Si8C3Ge5 (space group Cm, monoclinic)
functional: GFN1-xTB (tight binding)
density of states within about 0.4 eV of the Fermi level: 0.188 states/eV per atom

TiSe2, sheet
functional: GGA-PBEsol
work function: 5.34 eV

W2MoN3 (space group R32, rhombohedral), R32-ordered, unlike-pair fraction 58%
functional: r²SCAN
remark: doubtful: it includes the strain energy of another functional's geometry
energy relative to the R32 order with 67% unlike pairs: -1.179 meV/atom

alpha-GeTe (space group R3m, rhombohedral)
functional: DFT-LDA
calculated band gap: 0.35 eV
measured: band gap 0.6 eV (distorted rock salt)

antifluorite Na2O
functional: r²SCAN
calculated smallest direct gap: 2.586 eV

W2Al (space group P42/mnm, tetragonal)
functional: GGA-PBE
density of states within about 0.4 eV of the Fermi level: 0.529 states/eV per atom
shear modulus (Hill average): 122.2 GPa
Young's modulus (Hill average): 312.5 GPa
elastic constant C11: 418.9 GPa
elastic constant C12: 173.4 GPa
elastic constant C13: 112.5 GPa

CoFe (space group Cmmm, orthorhombic), under 8 GPa pressure
functional: EAM (force field)
volume: 10.9 Å³ per atom
measured: CoFe (Pm-3m) at ambient pressure: volume 11.66 Å³/atom (diffraction)

Ti4W3IrSi8 (space group Pm, monoclinic), under 8 GPa pressure
functional: GGA-PBEsol
longest distance from Ir to its first shell of neighbours: 2.555 Å
change in volume: -3.808 %

ordered Ga0.75Al0.25P0.25As0.75 (space group Amm2, orthorhombic), under uniaxial strain of -1.6% in the [010] direction
functional: GFN1-xTB (tight binding)
energy relative to the unstrained cell: 1.572 meV/atom
uniaxial stress, positive in tension: -1.448 GPa

ReO3 (space group P6322, hexagonal), (0001) biaxial strain, ε∥ = +3%, ε⊥ = 0
functional: GGA-PBEsol
mean distance to the nearest neighbour: 1.909 Å
shortest distance from Re to its first shell of neighbours: 1.909 Å
longest distance from Re to its first shell of neighbours: 1.909 Å

ordered W0.2Mo0.8 (space group Fmmm, orthorhombic), +1% equibiaxial strain in (001)
functional: GGA-PBE
density of states within about 0.2 eV of the Fermi level: 0.606 states/eV per atom
energy relative to the unstrained cell: 4.089 meV/atom
mean in-plane stress, positive in tension: 4.333 GPa

Ta2O5 (space group Pmmn, orthorhombic)
functional: GGA-PBEsol
calculated band gap: 2.12 eV
measured: Ta2O5 (phase not stated): band gap 4.2 eV (300 K)

KTaS3 (space group R3m), at 6 GPa
functional: r²SCAN
lattice constant a: 6.715 Å
lattice constant c: 8.300 Å
density: 4.860 g/cm³
mean distance to the nearest neighbour: 2.479 Å
shortest distance from S to its first shell of neighbours: 2.269 Å
longest distance from S to its first shell of neighbours: 2.531 Å

Pd3Ni3Mg2N2 (space group P4mm, tetragonal)
functional: GGA-PBE
volume: 12.9 Å³ per atom

ordered SrZr0.5Ti0.5O3 (space group Amm2, orthorhombic), relaxed from the Cm phase
functional: GGA-PBEsol
formation energy: -3.51 eV per atom

EuY2Ni (space group Pnma, orthorhombic)
functional: PBE+U
formation energy: -0.12 eV per atom